## AlB2 (P6/mmm), under uniaxial strain of -1.2% in the [11-20] direction
SG4 results
volume per atom: 8 Å³ per atom

## corundum-type In2O3 (R-3c), biaxially strained by -1.5% in the (11-20) plane
LDA results
volume per atom: 12 Å³ per atom
experiment: unstrained In2O3 (R-3c): volume = 12.61 Å³/atom (diffraction)

## Be2Hg2STe3 (Pmm2), -3% biaxial strain in the (001) plane
optB86b-vdW results
volume per atom: 26 Å³ per atom

## Ta3NbNi4Ga4 (P-43m)
HSE results
volume per atom: 15 Å³ per atom

## TaHfCN (R3m)
HISS results
volume per atom: 11 Å³ per atom

## Hg2SnSiAs4 (I-42m)
HSE results
volume per atom: 26 Å³ per atom

## AlBAsSb (R3m)
r2SCAN+rVV10 results
volume per atom: 21 Å³ per atom

## SnGe (P-3m1), at 2 GPa
optB88-vdW results
volume per atom: 30 Å³ per atom

## TiP2O6F2 (P-3m1)
r2SCAN+D3(BJ) results
volume per atom: 13 Å³ per atom

## InGaS2 (P21/m), biaxially strained by +0.8% in the (010) plane
GGA-PBEsol results
volume per atom: 27 Å³ per atom

## Ca2Y6Ga3Si (I4mm)
r²SCAN results
volume per atom: 28 Å³ per atom

## NiNb2O6 (C2/m)
CHGNet 0.3.0 (machine-learned potential) results
volume per atom: 13 Å³ per atom
experiment: NiNb2O6 (Pbcn): volume = 11.09 Å³/atom (diffraction)

## B2 PdAl (Pm-3m), -1.2% biaxial strain in the (001) plane
EAM (force field) results
volume per atom: 16 Å³ per atom

## BeSe2 (C2/m)
GGA-PBEsol results
volume per atom: 18 Å³ per atom

## Ti7Au (P4/mmm)
r²SCAN results
volume per atom: 17 Å³ per atom

## Be5Zr (P6/mmm)
PBEsol+SOC results
volume per atom: 10 Å³ per atom